With PBEsol+D3(BJ), we obtain for CaCuP in P63/mmc (remark: doubtful: the average over energy may be far from the value at the Fermi level itself, and can even change the other way) a density of states within about 0.2 eV of the Fermi level of 0.157 states/eV per atom.
With DFT (LDA), we obtain for Zn3Ni2Co in P4/mmm (remark: doubtful: it includes the strain energy of another functional's geometry) an energy of formation of -0.21 eV per atom.
Calculations on AlGa2N2P in Imm2 with DFT-PBEsol yield an energy of formation of -0.55 eV per atom.
With r²SCAN+D3(BJ), we obtain for 3R-gallium(II) selenide (under uniaxial strain of +2.4% in the [1-100] direction, other dimensions fixed) an energy relative to the unstrained cell of 4.298 meV/atom and a uniaxial stress, positive in tension of 2.416 GPa.
With DFT-HSE06, we obtain for RuPbTeO6 in P312 (biaxially strained by -1% in the (0001) plane) a lattice constant a of 5.182 Å, a lattice constant c of 5.475 Å, a density of 6.938 g/cm³, a mean distance to the nearest neighbour of 2.004 Å, a shortest distance from Te to its first shell of neighbours of 1.927 Å and a longest distance from Te to its first shell of neighbours of 1.927 Å.
Calculations on Sn3Cu2La in P6/mmm (fixed LaCu2Ga3 cell) with DFT-HSE06 (remark: without LO-TO splitting) yield a top optical phonon of 342 cm⁻¹.
With DFT-r2SCAN, we obtain for Sn7C in Pm ([001]–[010] shear strain: +1.8%) a density of states within about 0.2 eV of the Fermi level of 0.196 states/eV per atom, an energy relative to the unstrained cell of 0.725 meV/atom and a shear stress of 0.431 GPa.
With AM05, we obtain for HfGeS4 in I41/a (remark: doubtful: the gap is so narrow that the bands may be crossed or inverted) a calculated smallest direct gap of 0.534 eV.
Calculations on ZnHg2Mg2S5 in R3m with DFT-HSE06 yield a calculated band gap of 1.49 eV.
With DFT (LDA), we obtain for MgInZr8Cu2 in I4/mmm an energy of formation of -0.16 eV per atom.
With DFT-HSE06, we obtain for Sc2RuCo in Fm-3m an energy of formation of -0.49 eV per atom.
With DFT-r2SCAN, we obtain for VNbO5 in Ama2 (biaxially strained by +1.2% in the (001) plane) a calculated band gap of 2.47 eV.
Calculations on chalcopyrite magnesium silicon nitride (biaxially strained by +2% in the (001) plane) with DFT (LDA) yield an energy relative to the unstrained cell of 3.923 meV/atom and a mean in-plane stress, positive in tension of 3.054 GPa.
With DFT (LDA), we obtain for AgGaS2 in P3m1 a volume of 17.8 Å³ per atom. When AgGaS2 (I-42d) is measured, the volume is 21.15 Å³/atom (diffraction).
With rVV10, we obtain for AuC2N3 in Cmcm (biaxially strained by -2.4% in the (001) plane) (remark: without LO-TO splitting) a top optical phonon of 2352 cm⁻¹.
With PET-MAD-S 1.6 (machine-learned potential), we obtain for In2AlGaN3As in Cm (remark: without LO-TO splitting) a top optical phonon of 598 cm⁻¹.